DFT results

Within GFN1-xTB (tight binding), ordered Al₀.₂₅Ga₀.₇₅P (space group P3m1, #156) is found to have a cell volume per atom of 22.2 Å³/atom. Within vdW-DF2, BaSrPdGa (space group R3m, #160) (at p = 4 GPa) is found to have a cell volume per atom of 32.6 Å³/atom. ScW (space group P4/nmm, #129) was studied in rSCAN, where its cell volume per atom equals 19.6 Å³/atom. NiTa (space group P4/nmm, #129) was studied in SevenNet-l3i5 (machine-learned potential), where its cell volume per atom equals 14.4 Å³/atom. chromium phosphide (CrP) (space group Cmcm, #63) was studied in PET-OMat-S (machine-learned potential), where its cell volume per atom equals 11.9 Å³/atom. As measured, CrP (Pnma) has a volume of 12.47 Å³/atom (diffraction). Ti₆N (space group P3̄1m, #162) was studied in GFN1-xTB (tight binding), where its cell volume per atom equals 15.6 Å³/atom. Within DFT (PBEsol), Ba₂ZnH₆ (space group P3̄m1, #164) (-1.2% (0001) biaxial strain) is found to have a cell volume per atom of 12.5 Å³/atom. Within DFT (r2SCAN), Mn₂PtGe (space group P4/mmm, #123) (uniaxial strain ∥ [100]: -1.2%) is found to have a cell volume per atom of 14.9 Å³/atom. Pt₃Se₄Te₂ (space group P3m1, #156) was studied in r2SCAN+D3(BJ), where its cell volume per atom equals 21.9 Å³/atom. YMg₅Pd₃Zn₃ (space group Imm2, #44) was studied in DFT (r2SCAN), where its cell volume per atom equals 17.5 Å³/atom. MgNb₂O₅ (space group Cmcm, #63) was studied in SevenNet-l3i5 (machine-learned potential), where its cell volume per atom equals 12.7 Å³/atom. Zr₂ZnAl (space group Cmmm, #65) was studied in DFT (r2SCAN), where its cell volume per atom equals 18.8 Å³/atom. Ra2SrCaBr8 (space group C2/m) was studied in DFT (PBEsol), where its cell volume per atom equals 34.9 Å³/atom. ordered ZrNbAl₀.₅Ga₀.₅ (space group Cmcm, #63) was studied in DFT (PBEsol), where its cell volume per atom equals 18.7 Å³/atom. Within DFT (PBEsol), SrCu₂O₃ (space group Pmmn, #59) (uniaxial strain ∥ [001]: -1.5%) is found to have a cell volume per atom of 12.8 Å³/atom. Within MS-B86bl, YGaCO (space group P6₃mc, #186) is found to have a cell volume per atom of 13.8 Å³/atom. barium titanium sulfide (BaTiS₃) (space group R3̄c, #167) was studied in MACE-MPA-0 (machine-learned potential), where its cell volume per atom equals 22.4 Å³/atom. Experimentally, BaTiS3 (P63/mmc) has a volume of 22.92 Å³/atom (diffraction). Cd₄MgZnSe₅Te (space group Cm, #8) (-3% (001) biaxial strain) was studied in DFT (r2SCAN), where its cell volume per atom equals 27.6 Å³/atom. Within optB88-vdW, silver gallium selenide (AgGaSe₂) (space group R3̄m, #166) is found to have a cell volume per atom of 24.6 Å³/atom. In the lab, AgGaSe2 (I-42d) shows a volume of 24.26 Å³/atom (diffraction). Sr₂NiI₆ (space group C2/m, #12) was studied in rVV10, where its cell volume per atom equals 35.9 Å³/atom. TaRhNi2 (space group P4/mmm) was studied in TM, where its cell volume per atom equals 12.8 Å³/atom. Within DFT (PBEsol), Na₂LiTlI₄ (space group Cmmm, #65) (-1% (010) biaxial strain) is found to have a cell volume per atom of 32.5 Å³/atom. Within DFT (r2SCAN), NiCuSn₄ (space group P4/mmm, #123) is found to have a cell volume per atom of 21.1 Å³/atom. Within DFT (PBEsol), Ag2ZnSnTe4 (space group I-4) is found to have a cell volume per atom of 31.2 Å³/atom. BaRu₂S₄O₂ (space group C2, #5) was studied in SCAN+rVV10, where its cell volume per atom equals 20.0 Å³/atom. Cs₂LiSbCl₆ (space group Fm3̄m, #225) was studied in optB88-vdW, where its cell volume per atom equals 29.1 Å³/atom. Within DFT (r2SCAN), ordered Zr₀.₅Ti₀.₅O₂ (space group Pmc2₁, #26) is found to have a cell volume per atom of 18.6 Å³/atom. Within mBEEF, RbKAuBi (space group Ama2) is found to have a cell volume per atom of 39.0 Å³/atom. Within r2SCAN+D3(BJ)-ATM+SOC, SbSF (space group Pnma, #62) is found to have a cell volume per atom of 18.9 Å³/atom. Within PET-OMat-S (machine-learned potential), AlB₃N₃P (space group R3m, #160) is found to have a cell volume per atom of 8.6 Å³/atom. Fe₅Ni (space group P4/mmm, #123) (uniaxial strain ∥ [001]: -3%) was studied in DFT (r2SCAN) (remark: not the ground state), where its cell volume per atom equals 11.7 Å³/atom. MnCo7 (space group Fm-3m) was studied in TM, where its cell volume per atom equals 10.9 Å³/atom.